Calculations on neutral v$_\text{Nb}$ (next to 13 Nb and 1 V) in Nb$_7$V (I4/mmm, no. 139) (supercell size: 32 atoms) with PBEsol yield a DOS within ~0.4 eV of E$_F$ of 1.381 states/eV per atom.
With r2SCAN, we obtain for S$_\text{P}$ in Ba$_8$PPd$_3$ (R-3m, no. 166) (1/4 substitution) a DOS within ~0.4 eV of E$_F$ of 0.745 states/eV per atom.
Calculations on a freestanding sheet of ordered LaSe$_{0.5}$S$_{0.5}$Te$_2$ (Amm2, no. 38) (2L) with HSE06+D3(BJ) yield a DOS within ~0.2 eV of E$_F$ of 0.144 states/eV per atom.
Calculations on Ir$_2$La$_6$NiPt (R3, no. 146) with HSE06 yield a DOS within ~0.4 eV of E$_F$ of 0.604 states/eV per atom.
With r2SCAN+D4, we obtain for neutral V$_\text{S}$ in Cs$_2$S$_4$Zn$_3$ (Ibam, no. 72) (36-atom host supercell, chemical potentials taken from the elemental phases) (remark: doubtful: it includes the strain energy of another functional's geometry) a defect formation energy of 3.70 eV.
With r2SCAN, we obtain for Cu$_2$LaO$_4$ (I4$_1$/a, no. 88) a cell volume per atom of 12.0 Å³/atom.
With PBEsol, we obtain for Ga$_\text{B}$ (site 1 of 3) in B$_4$Y (P4/mbm, no. 127) (1/32 substitution) a DOS within ~0.4 eV of E$_F$ of 0.126 states/eV per atom.
With SOGGA, we obtain for CrMnV$_2$ (P4/mmm, no. 123) a DOS within ~0.4 eV of E$_F$ of 0.655 states/eV per atom.
With HSE06, we obtain for a (0 1 0) slab of GeNi$_3$Pd$_2$Si$_3$ (Amm2, no. 38) (film thickness 5.4 Å) (remark: doubtful: it includes the strain energy of another functional's geometry) a surface energy γ of 1.77 J m-2.
Calculations on a (1 0 0) slab of PbSe$_2$Sn (Cmmm, no. 65) (film thickness 10.6 Å) with HSE06 yield a calculated band gap of 0.00 eV.
With PET-OMAD-S (machine-learned potential), we obtain for ordered BaS$_{0.5}$Te$_{0.5}$ (Pmmn, no. 59) a ΔE$_f$ of -1.90 eV per atom.
With LDA, we obtain for a (11-20) slab of ordered Mg$_{0.5}$Cd$_{0.5}$S$_{0.75}$Te$_{0.25}$ (P3m1, no. 156) (film thickness 10.5 Å) an E$_{vac}$ − E$_{CBM}$ of 3.94 eV.
Calculations on ScSbSeTe2 (C2/m) with r2SCAN+D3(BJ) yield a calculated lowest direct bandgap of 1.075 eV.
With BLYP, we obtain for Cl$_\text{S}$ (site 2 of 6) in Cd$_4$Mg$_3$S$_6$Se (Cm, no. 8) (1/12 substitution) a calculated largest spacing between adjacent energy levels near the Fermi level of 1.363 eV and a calculated electronic gap between occupied and empty levels of 0.000 eV.
Calculations on Ba$_3$SnTe$_4$ (Pmm2, no. 25) with r2SCAN yield a cell volume per atom of 42.1 Å³/atom.
With r2SCAN, we obtain for a neutral Zn vacancy (site 1 of 3) in HgZn2S3 (Pmm2) (48-atom cell) a mean outward relaxation of the nearest neighbours around the defect of -0.114 Å and a maximum host-atom displacement of 0.149 Å.
Calculations on Si$_\text{S}$ (site 7 of 7) in Ag$_4$CdGe$_2$S$_7$ (Cc, no. 9) (1/14 substitution) with PET-OMat-S (machine-learned potential) yield a ΔE$_{sub}$ of 2.10 eV.
With LDA, we obtain for neutral As$_\text{Sb}$ (site 4 of 4) in ordered In$_{0.2}$Ga$_{0.8}$As$_{0.2}$Sb$_{0.8}$ (R3m, no. 160) (supercell size: 30 atoms) a DOS within ~0.4 eV of E$_F$ of 0.064 states/eV per atom.
Calculations on antiperovskite OSnSr$_3$ (Pm-3m, no. 221) with MACE-MPA-0 (machine-learned potential) yield a B$_0$ of 46 GPa.
Calculations on As$_2$Zn (Pna2$_1$, no. 33) with B1WC yield a median ħω of optical transitions of 4.593 eV.
With SevenNet-0 (machine-learned potential), we obtain for neutral Zn$_\text{Fe}$ (14-fold site) in Fe$_8$Zn (I4/mmm, no. 139) (zinc-rich, 27 atoms/cell) a defect formation energy of -0.44 eV.
With PBEsol, we obtain for a (11-20) slab of Co$_2$Fe$_3$Ni$_2$ (R3m, no. 160) (film thickness 3.7 Å) a magnetic moment per atom of 1.92 μ_B/atom.
With HSE06, we obtain for Nb$_\text{W}$ in K$_2$O$_3$SW (P-1, no. 2) (1/4 substitution) a calculated largest spacing between adjacent energy levels near the Fermi level of 2.584 eV, a calculated electronic gap between occupied and empty levels of 1.910 eV, a total magnetization of the cell of 1 μB and a maximum site-projected spin moment of 0.465 μB.
Calculations on B substituting for C (next to 6 W) in NbW2C3 (P-6m2) (1 in 12) with N12 yield a DOS within ~0.4 eV of E$_F$ of 0.456 states/eV per atom.
With PBEsol, we obtain for Sb$_\text{Sn}$ in ordered Ge$_{0.5}$SiSn$_{0.5}$C (P6$_3$mc, no. 186) (1/8 substitution) a ΔE$_{sub}$ of 1.70 eV.
With r2SCAN, we obtain for Al$_6$CuPt$_3$ (P3m1, no. 156) a DOS within ~0.2 eV of E$_F$ of 0.180 states/eV per atom.
Calculations on CoNi$_3$Si$_8$ (Fmmm, no. 69) with LAK yield a DOS within ~0.4 eV of E$_F$ of 0.139 states/eV per atom.
Calculations on a (1 1 0) slab of CdClO$_2$Sb (P2$_1$/m, no. 11) (film thickness 6.6 Å) with r2SCAN yield a calculated band gap of 3.09 eV.
Calculations on Ag$_3$S$_3$SeV (R3m, no. 160) with SCAN yield a hole conductivity effective mass (directional harmonic mean) of 0.702 m_e and a median ħω of optical transitions of 4.016 eV.
With optB88-vdW, we obtain for Al$_3$Ir$_2$La$_2$ (C2/m, no. 12) a ΔE$_f$ of -0.80 eV per atom.
Calculations on S$_2$Zr (R-3m, no. 166) with SevenNet-l3i5+D3(BJ) (machine-learned potential) yield a ΔE$_f$ of -1.62 eV per atom. When S2Zr (P-3m1) is measured, the formation enthalpy is -573 kJ/mol (powder, assessed value from the OECD NEA thermochemical review).
With PET-OMat-S (machine-learned potential), we obtain for a (0 0 1) slab of EuMoO$_4$ (I4$_1$/a, no. 88) (film thickness 11.5 Å) a surface energy γ of 0.35 J m-2.